| Formula | Symmetry | Method | Intrinsic resistivity at 300 K [micro-ohm cm] | experiment |
|---|---|---|---|---|
| HfRuP | P-62m | r2SCAN | 189.6 | - |
| B4 Ge1 N1 Ti4 | R3̄m, No. 166 | r2SCAN | 23.7 | - |
| Al6 Si2 Zn1 | C2/m, No. 12 | r2SCAN | 7.5 | - |
| Fe1 N4 | P1̄, No. 2 | r2SCAN | 48.7 | - |
| Ca1 Mg1 Pd2 Sr1 | Pnma, No. 62 | r2SCAN | 23.1 | - |
| B2 Co1 Sc1 | Cmcm, No. 63 | PBEsol | 17.1 | - |
| B1 Ir1 La1 | P2₁/c, No. 14 | r2SCAN | 72.0 | - |
| Cu2 Y1 Zn1 | P6₃/mmc, No. 194 | r2SCAN | 24.0 | - |
| Ge1 Zr2 | I4/mcm, No. 140 | PBEsol | 20.1 | - |
| C7 Cr9 N2 | P6̄m2, No. 187 | PBEsol | 7.5 | - |
| N1 Pb1 Sc2 | P6₃/mmc, No. 194 | r2SCAN | 18.8 | - |
| Cu3 S4 Si1 | I4̄2m, No. 121 | r2SCAN | 58.9 | - |
| Pt2MoO4 | C2/c | r2SCAN | 8.6 | - |
| Au4 Sc1 | I4/m, No. 87 | r2SCAN | 11.0 | - |
| O1 Sc1 | P6₃/mmc, No. 194 | r2SCAN | 29.2 | - |
| Ga1 In1 Ni3 Zn1 | P6̄m2, No. 187 | r2SCAN | 9.9 | - |
| Al2 Y2 Zn15 | R3̄m, No. 166 | r2SCAN | 15.0 | - |
| SrPt2Si | R-3m | r2SCAN | 15.7 | - |
| Hf6 O1 | P3̄1c, No. 163 | r2SCAN | 66.4 | - |
| Hf1 N2 Sc1 | R3̄m, No. 166 | r2SCAN | 11.0 | - |
| BaCaAg10 | P6/mmm | r2SCAN | 13.7 | - |
| Ag4 Ca1 Na1 | F4̄3m, No. 216 | r2SCAN | 9.7 | - |
| Li2 N5 Zr4 | P3̄m1, No. 164 | r2SCAN | 54.0 | - |
| Nd2 O1 Sb1 | P4/nmm, No. 129 | r2SCAN | 45.3 | - |
| LiPd2Cu2 | I4/mmm | r2SCAN | 3.3 | - |
| TiP-type HfAs | P6₃/mmc, No. 194 | r2SCAN | 37.0 | - |
| Al3 Cu2 Pr1 | P6/mmm, No. 191 | r2SCAN | 18.3 | - |
| Co1 Fe1 Lu1 Si2 | I4̄m2, No. 119 | r2SCAN | 12.3 | - |
| Sc4ON3 | Pm-3m | r2SCAN | 12.1 | - |
| C2 Co1 Tb1 | Amm2, No. 38 | r2SCAN | 55.2 | - |
| V₂AlC MAX phase | - | PBEsol | 16.2 | resistivity 26 μΩ cm (295 K) |
| Ge1 In7 O12 | R3̄, No. 148 | r2SCAN | 11.6 | - |